Simulation summary

| Crystal | Symmetry | System | experiment | Method | Remark | Result |
|---|---|---|---|---|---|---|
| L21 NbRu2Al | - | antimony dopant on a ruthenium site, 1/16 substitution | - | DFT-PBEsol | - | substitution energy 3.9 eV |
| LaCrAs2 | - | thin film exposing the (11-20) face, ~8 Å thick, indexed on the ordered crystal's axes | - | DFT (LDA) | - | work function 3.8 eV |
| triclinic BaSiTe3 | P-1, No. 2 | - | - | DFT-HSE06 | - | mean electron mass 0.75 m_e |
| baddeleyite (ZrO2) | - | cerium dopant on a zirconium site, 1/8 substitution | undoped ZrO2 (P21/c): band gap 5.5 eV | r²SCAN+rVV10 | - | theoretical widest gap near the Fermi level 2.479 eV; theoretical gap between filled and empty levels 2.479 eV |
| cubic SrReF6(001) surface | Fm-3m, No. 225 | thickness t = 13.0 Å | - | HISS | - | electron affinity 2.9 eV |
| monoclinic PdIn(100) surface | C2/m, No. 12 | thickness t = 17.7 Å | - | HISS | - | work function 4.2 eV |
| Y3RhPd2InSn2 | Amm2 | - | - | DFT-PBEsol | - | energy of formation -0.9 eV/atom |
| trigonal CsLaPbF6 | P3, No. 143 | neutral lanthanum interstitial, cell size N_atoms = 27 | - | DFT-PBEsol | doubtful | theoretical gap between filled and empty levels 0.000 eV |
| cubic PdCu4In | F-43m, No. 216 | iron dopant on a copper site, 1/16 substitution | - | DFT-HSE06 | - | density of states within about 0.4 eV of the Fermi level 0.276 states/eV per atom; spin polarisation near the Fermi level -4.62 %; net spin moment of the cell 3.45 μB; largest spin moment on one atom 3.473 μB |
| Ti2HfCN2 | P-3m1 | Zr substituting for Hf, 25% Zr | - | DFT-PBEsol | - | density of states within about 0.4 eV of the Fermi level 0.328 states/eV per atom |
| Ba2CdPoO6 | Fm-3m | N substituting for O, 1 in 24 | - | r²SCAN0 | doubtful: the cell isn't fully relaxed | theoretical widest gap near the Fermi level 1.153 eV; theoretical gap between filled and empty levels 0.000 eV; net spin moment of the cell 1 μB; largest spin moment on one atom 0.844 μB |
| monoclinic Y3Ag3Ga8 | C2/m, No. 12 | zirconium dopant on an yttrium site (17-fold site), 1/6 substitution | - | DFT-r2SCAN | - | lattice constant a 13.60 Å; lattice constant b 9.485 Å; lattice constant c 4.233 Å; mean distance from the doped site to its 17 nearest neighbours 3.219 Å; change in volume per atom -1.282 % |